α-MgH2 (space group P4_2/mnm, No. 136) / AM05 / cell volume per atom 10.2 Å³ per atom [experiment: volume 10.27 Å³/atom (diffraction)]
monoclinic BiVO2(SeO3)2 (space group P2_1/c, No. 14) / r2SCAN / length of lattice vector a 6.836 angstrom / b-axis lattice constant 7.130 angstrom / lattice parameter c 27.323 angstrom / unit cell parameter beta 90.32 degrees
kotoite-type Mg3(BO3)2 / HSEsol / cell volume per atom 9.1 Å³ per atom [experiment: volume 9.29 Å³/atom (diffraction)]
orthorhombic Re3B (space group Cmcm, No. 63) / PBE+D3 / length of lattice vector a 2.886 angstrom / b-axis lattice constant 9.339 angstrom / lattice parameter c 7.284 angstrom [experiment: a = 2.89, b = 9.313, c = 7.258 Å (diffraction, on the paper's own axes)]